DFT results

In the lab, BaB6 (Pm-3m) shows a volume of 11.11 Å³/atom (diffraction). When the barium boride BaB₆ (Pm3̄m, cubic) is calculated with PBEsol, the volume is 10.9 Å³ per atom.
We ran PBE on FeIrMn₂ intermetallic (Fm3̄m, cubic) (uniaxial strain ε = +1% along [001]) and found that its volume is 12.8 Å³ per atom.